DFT results

| Formula | Symmetry | Case | Method | Result | measured |
|---|---|---|---|---|---|
| orthorhombic Na2Cu3O4 | Immm | - | r2SCAN | crystal density 5.047 g/cm^3; average distance from each atom to its closest neighbor 2.033 angstrom; a-axis length 2.927 angstrom; cell parameter along the b axis 5.337 angstrom; c-axis lattice parameter 12.66 angstrom; mean bond length between the Cu site and its 4 nearest neighbours 1.961 angstrom | - |
| Mg3LaPr2Ag3 | Amm2 | - | PBEsol | crystal density 6.149 g/cm^3; average distance from each atom to its closest neighbor 2.971 angstrom; a-axis length 4.362 angstrom; cell parameter along the b axis 13.26 angstrom; c-axis lattice parameter 7.633 angstrom; mean bond length between the Pr site and its 11 nearest neighbours 3.342 angstrom | - |
| Fe12NiPd3 | Pm-3m | - | r2SCAN | crystal density 8.649 g/cm^3; average distance from each atom to its closest neighbor 2.511 angstrom; a-axis length 5.860 angstrom; mean bond length between the Pd site and its 8 nearest neighbours 2.555 angstrom | - |
| orthorhombic TiV4Pt3 | Cmmm | - | r2SCAN | crystal density 12.09 g/cm^3; average distance from each atom to its closest neighbor 2.659 angstrom; a-axis length 7.423 angstrom; cell parameter along the b axis 8.032 angstrom; c-axis lattice parameter 3.855 angstrom; mean bond length between the V site and its 12 nearest neighbours 2.734 angstrom | - |
| tetragonal YMn2Ga2 | P4/nmm | - | PBEsol | crystal density 6.530 g/cm^3; average distance from each atom to its closest neighbor 2.576 angstrom; a-axis length 3.992 angstrom; c-axis lattice parameter 10.79 angstrom; average Mn-site bond length (first coordination sphere) 2.481 angstrom | - |
| double perovskite Ba2MgWO6 | Fm-3m | - | r2SCAN | crystal density 7.196 g/cm^3; average distance from each atom to its closest neighbor 2.142 angstrom; a-axis length 8.114 angstrom; mean bond length between the Ba site and its 8 nearest neighbours 2.870 angstrom | a = 8.108 Å (diffraction) |
| orthorhombic Mo4Ni | Fmmm | - | r2SCAN | crystal density 10.01 g/cm^3; average distance from each atom to its closest neighbor 2.590 angstrom; a-axis length 3.203 angstrom; cell parameter along the b axis 4.291 angstrom; c-axis lattice parameter 21.36 angstrom; average Mo-site bond length (first coordination sphere) 2.822 angstrom | - |
| tetragonal RuPtCuAl6 | P4mm | - | r2SCAN | crystal density 5.723 g/cm^3; average distance from each atom to its closest neighbor 2.527 angstrom; a-axis length 4.283 angstrom; c-axis lattice parameter 8.250 angstrom; mean bond length between the Ru site and its 10 nearest neighbours 2.577 angstrom | - |
| orthorhombic LaCo2P | Cmmm | spins antiparallel between neighbouring (100) planes | PBEsol | crystal density 7.685 g/cm^3; average distance from each atom to its closest neighbor 2.438 angstrom | - |
| rhombohedral Sn3S2SeTe3 | R3 | - | r2SCAN+D3(BJ) | crystal density 5.769 g/cm^3; average distance from each atom to its closest neighbor 2.740 angstrom; a-axis length 6.790 angstrom; mean bond length between the Sn site and its 6 nearest neighbours 2.792 angstrom | - |
| monoclinic Ni3Ag2CuSn2 | Pm | - | r2SCAN | crystal density 9.722 g/cm^3; average distance from each atom to its closest neighbor 2.610 angstrom; a-axis length 5.420 angstrom; cell parameter along the b axis 4.415 angstrom; c-axis lattice parameter 5.569 angstrom; ∠(a, c) of the conventional cell 117.4 ° | - |
| Cu4Ge | P4/nbm | - | r2SCAN | crystal density 8.110 g/cm^3; average distance from each atom to its closest neighbor 2.407 angstrom; a-axis length 5.064 angstrom; c-axis lattice parameter 5.219 angstrom; mean bond length between the Cu site and its 10 nearest neighbours 2.576 angstrom | - |
| monoclinic SiF4 | C2/c | - | HSE06+D3 | crystal density 2.288 g/cm^3; average distance from each atom to its closest neighbor 1.564 angstrom; ∠(a, c) of the conventional cell 117.0 °; mean bond length between the Si site and its 4 nearest neighbours 1.564 angstrom | SiF4 (phase not stated): density 2.133 g/cm³ (90 K) |
| PrAg7O12 | Im-3 | +0.75% uniaxial strain along [110] | r2SCAN | crystal density 7.451 g/cm^3; average distance from each atom to its closest neighbor 2.085 angstrom; distance from praseodymium to the closest atom in its first coordination shell 2.699 angstrom; longest Pr–X distance (X = first-shell neighbor) 2.717 angstrom; mean transverse strain ε_trans -0.279 % | - |
| tetragonal MnPd2Al | I4/mmm | - | PBEsol | crystal density 8.720 g/cm^3; average distance from each atom to its closest neighbor 2.663 angstrom; a-axis length 3.988 angstrom; c-axis lattice parameter 7.059 angstrom; mean bond length between the Al site and its 12 nearest neighbours 2.715 angstrom | - |
| monoclinic HfNiGe | P2_1/m | - | r2SCAN | crystal density 11.40 g/cm^3; average distance from each atom to its closest neighbor 2.515 angstrom; a-axis length 6.401 angstrom; cell parameter along the b axis 3.865 angstrom; c-axis lattice parameter 10.95 angstrom; ∠(a, c) of the conventional cell 90.07 ° | - |
| tetragonal GaPd6Te | P4/mmm | - | r2SCAN | crystal density 11.08 g/cm^3; average distance from each atom to its closest neighbor 2.756 angstrom; a-axis length 3.985 angstrom; c-axis lattice parameter 7.891 angstrom; mean bond length between the Ga site and its 12 nearest neighbours 2.762 angstrom | - |
| tetragonal FePd4Ni4 | I4/mmm | - | PBEsol | crystal density 10.55 g/cm^3; average distance from each atom to its closest neighbor 2.541 angstrom; a-axis length 7.884 angstrom; c-axis lattice parameter 3.626 angstrom; mean bond length between the Pd site and its 12 nearest neighbours 2.620 angstrom | - |
| Li2Al2SeS3 | Amm2 | P1 order with 50% unlike pairs | HSE06 | crystal density 2.447 g/cm^3; average distance from each atom to its closest neighbor 2.281 angstrom; a-axis length 7.833 angstrom; cell parameter along the b axis 7.742 angstrom; c-axis lattice parameter 10.88 angstrom | - |
| Zr2MnIn | P4/mmm | - | r2SCAN | crystal density 7.647 g/cm^3; average distance from each atom to its closest neighbor 2.847 angstrom; a-axis length 3.252 angstrom; c-axis lattice parameter 7.230 angstrom; mean bond length between the Zr site and its 13 nearest neighbours 3.041 angstrom | - |
| Ni3In2Bi | P63/mmc | - | r2SCAN | crystal density 9.529 g/cm^3; average distance from each atom to its closest neighbor 2.663 angstrom; a-axis length 5.319 angstrom; c-axis lattice parameter 8.745 angstrom | - |
| orthorhombic Cd2PtSn | Cmc2_1 | - | r2SCAN | crystal density 10.62 g/cm^3; average distance from each atom to its closest neighbor 2.774 angstrom; a-axis length 4.038 angstrom; cell parameter along the b axis 9.761 angstrom; c-axis lattice parameter 8.547 angstrom; average Cd-site bond length (first coordination sphere) 3.184 angstrom | - |
| tetragonal Ca2SnO4 | I4/mmm | - | HSE06 | crystal density 4.543 g/cm^3; average distance from each atom to its closest neighbor 2.064 angstrom; a-axis length 4.007 angstrom; c-axis lattice parameter 11.97 angstrom; mean bond length between the Sn site and its 6 nearest neighbours 2.015 angstrom | - |
| triclinic SbF4 | P1 | - | r2SCAN+D3(BJ) | crystal density 4.534 g/cm^3; average distance from each atom to its closest neighbor 1.900 angstrom; a-axis length 4.696 angstrom; cell parameter along the b axis 4.778 angstrom; c-axis lattice parameter 6.973 angstrom; average Sb-site bond length (first coordination sphere) 1.937 angstrom | - |